Computed values

Crystal	Symmetry	Case	Functional	Volume per atom [Å³/atom]	measured
BiSbO<sub>4</sub>	I4<sub>1</sub>/a, No. 88	-	SevenNet-l3i5 (machine-learned potential)	14.0	BiSbO4 (C2/c): volume = 12.86 Å³/atom (293 K, diffraction)
TiZrHfN	Cm, No. 8	1/1 SL	SevenNet-0 (machine-learned potential)	16.8	-
TiGeO<sub>4</sub>	Cmmm, No. 65	1/1 SL	HSE06	9.8	-
InAl2GaAsPSb2	P1	2 + 2 superlattice	r2SCAN	26.4	-
ordered K<sub>0.5</sub>Rb<sub>0.5</sub>GdSeS	Pm, No. 6	2/2 SL	PBEsol	28.0	-
ZrGeO<sub>4</sub>	I4<sub>1</sub>/a, No. 88	-	r2SCAN	10.5	volume = 10.41 Å³/atom (diffraction)
AlTlPSb	Pmm2, No. 25	-	MS1	28.5	-
Mo<sub>3</sub>V<sub>3</sub>Si<sub>2</sub>	R-3, No. 148	2/2 SL	PET-OMAD-S (machine-learned potential)	13.4	-